| Formula | Space group | Case | Theory | Remark | Result | lab value |
|---|---|---|---|---|---|---|
| Ag2CuAl | P3m1, No. 156 | -1.6% uniaxial strain along [11-20] | DFT-PBEsol | - | average Poisson strain 0.501 % | - |
| YInGa2N4 | R3m, No. 160 | - | DFT-PBEsol | - | volume 11 Å³/atom | - |
| NbMo2WSe8 | Pmm2, No. 25 | -1.5% biaxial strain in the (010) plane | optB88-vdW | - | D(E) averaged from about 0.4 eV below to about 0.4 eV above E_F 0.341 states/eV per atom | - |
| Ag2Cu3NiSn2 | Amm2 | +2% biaxial strain in the (001) plane, other dimensions held | DFT-PBEsol | doubtful | elastic strain energy 9.524 meV/atom | - |
| orthorhombic tridymite (silicon(IV) oxide) | C2221, No. 20 | +4.5% uniaxial strain along [010], other dimensions held | revPBE | - | computed band gap 5.7 eV | unstrained SiO2 (phase not stated): band gap 9.0 eV (300 K) |
| MnCoNi6 | P4/mmm, No. 123 | +1.6% biaxial strain in the (001) plane | SevenNet-0 (machine-learned potential) | - | volume 11 Å³/atom | - |
| WTi3Si4 | Pm | - | PET-MAD-S 1.6 (machine-learned potential) | - | volume 14 Å³/atom | - |
| wurtzite InN | P63mc | +0.8% uniaxial strain along [0001] | DFT-PBEsol | - | average Poisson strain -0.217 % | - |
| NiIn2 | Fm-3m, No. 225 | - | DFT (LDA) | - | D(E) averaged from about 0.2 eV below to about 0.2 eV above E_F 0.418 states/eV per atom; average electron speed at the Fermi level 10.12 10⁵ m/s | - |
| MgHgZnTe3 | C222, No. 21 | - | SevenNet-l3i5+D3(BJ) (machine-learned potential) | - | volume 32 Å³/atom | - |
| Ta4WTi2C7 | Cm, No. 8 | -2.4% biaxial strain in the (001) plane | PET-OMAD-S (machine-learned potential) | - | volume 10 Å³/atom | - |
| LiCaHSiO4 | P21, No. 4 | - | PBE0@PBE | - | computed minimum vertical band gap 7.816 eV | - |
| Mg3CTe | Pm-3m, No. 221 | +1.2% biaxial strain in the (001) plane | DFT-r2SCAN | - | volume 18 Å³/atom | - |
| δ-AuSn | P63/mmc | +3% shear strain between [0001] and [11-20] | DFT-PBEsol | without LO-TO splitting | highest optical phonon frequency at Γ 162 cm-1 | - |
| D022 NbPd3 | - | -0.8% biaxial strain in the (100) plane | DFT-PBE | - | D(E) averaged from about 0.2 eV below to about 0.2 eV above E_F 0.493 states/eV per atom; average electron speed at the Fermi level 4.427 10⁵ m/s; elastic strain energy 1.524 meV/atom; average in-plane stress (tensile positive) -1.894 GPa | - |
| barium calcium tantalate | P63/mmc, No. 194 | - | DFT-r2SCAN | - | crystal density 6.780 g/cm^3; nearest-neighbor distance averaged over all atoms 2.167 angstrom; a-axis length 6.006 angstrom; lattice parameter c 15.02 angstrom; average Ca-site bond length (6 nearest neighbors) 2.277 angstrom | - |
| rock-salt SnSe | Fm-3m | +2.4% biaxial strain in the (110) plane | rSCAN | - | elastic strain energy 9.444 meV/atom; average in-plane stress (tensile positive) 2.276 GPa | - |
| Cs2HgGeBr6 | P4/mmm, No. 123 | - | DFT-PBEsol | - | volume 33 Å³/atom | - |
| TiNb2N3 | P-3m1, No. 164 | - | DFT-r2SCAN | - | volume 10 Å³/atom | - |
| LaAl2P | P6222, No. 180 | - | MACE-MPA-0 (machine-learned potential) | - | E_f -0.4 eV/atom | - |
| ordered YIn0.5Ga0.5S3 | P-6m2, No. 187 | at 1.5 GPa | DFT-r2SCAN | - | a-axis length 4.201 angstrom; lattice parameter c 15.24 angstrom; crystal density 3.953 g/cm^3; nearest-neighbor distance averaged over all atoms 2.515 angstrom; distance from sulfur to the closest atom in its first coordination shell 2.378 angstrom; first-shell S bond distance (max.) 2.770 angstrom | - |
| 1T-stannic selenide | P-3m1, No. 164 | -1.5% biaxial strain in the (0001) plane, other dimensions held | DFT (LDA) | - | minimum optical phonon frequency ω_min at the Γ point (imaginary modes negative) 131.2 cm-1 | - |
| PtCuNi | F-43m | - | MACE-MPA-0 (machine-learned potential) | without LO-TO splitting | highest optical phonon frequency at Γ 234 cm-1 | - |
| B2 NbRu | - | - | DFT-r2SCAN | - | volume 16 Å³/atom | volume 16.14 Å³/atom (diffraction) |
| NiMg | Pm-3m | - | DFT-PBEsol | doubtful | average electron speed at the Fermi level 4.153 10⁵ m/s | - |
| GdYN2 | P-6m2 | - | DFT-PBEsol | - | magnetic moment per atom 1.8 μB per atom | - |
| NbSn3S2Se6 | P3m1, No. 156 | - | DFT-r2SCAN | doubtful: it includes the strain energy of another functional's geometry | E_f -0.5 eV/atom | - |
| infinite-layer CaCuO2 | - | - | DFT-PBEsol | - | crystal density 4.881 g/cm^3; nearest-neighbor distance averaged over all atoms 2.054 angstrom; a-axis length 3.825 angstrom; lattice parameter c 3.154 angstrom; average Cu-site bond length (4 nearest neighbors) 1.912 angstrom | a = 3.853, c = 3.177 Å (powder) |
| InGaAlAs3 | P3m1 | - | DFT-PBEsol | - | volume 25 Å³/atom | - |
| MoSiC2 | P-4m2, No. 115 | +1% biaxial strain in the (001) plane | DFT (LDA) | - | volume 12 Å³/atom | - |
| ordered Hf0.25Ti0.75O2 | C222, No. 21 | -1.2% uniaxial strain along [010] | PET-OMAD-S (machine-learned potential) | - | volume 12 Å³/atom | - |
| MgCdZn4O6 | P2/m, No. 10 | -1.6% biaxial strain in the (001) plane | revPBE | - | computed band gap 0.9 eV | - |